Simulation summary

DFT (LDA) predicts that tetragonal Mg4ZnAl intermetallic (space group #97) has a volume per atom of 19.3 Å3/atom.
r2SCAN+SOC predicts that tetragonal Co2NiAl intermetallic (space group #123) (under 3 GPa) has a magnetic moment per atom of 0.77 Bohr magnetons per atom.
r2SCAN+rVV10 gives tetragonal Sc3Pd2Cu intermetallic (space group #123) (remark: doubtful: it includes the strain energy of another functional's geometry) an E_form of -0.71 eV atom⁻¹.
PET-OMat-S (machine-learned potential) gives tetragonal SrHfO3 (space group I4/mcm) (+4.5% biaxial strain in the (100) plane) a strain energy of 51.47 meV per atom and a half-trace of the in-plane stress tensor (compression negative) of 12.23 GPa.
Experiment gives CuInTe2 (I-42d) a volume of 29.33 Å³/atom (diffraction). DFT-PBEsol predicts that CuAu-ordered copper indium telluride has a volume per atom of 29.6 Å3/atom.
hybrid DFT (HSE06) gives Li2CdGeS2Te2 (space group Fmm2) (remark: without LO-TO splitting) a top zone-centre optical mode of 376 cm^-1.
DFT-PBEsol predicts that orthorhombic IrAl5 intermetallic (space group #47) has a lowest ω_opt(Γ) (< 0 if imaginary) of 109.8 cm^-1.
HSE12s predicts that half-Heusler TiPtGe (space group F-43m) (at 15 GPa) has a calculated E_g (direct) of 2.779 eV.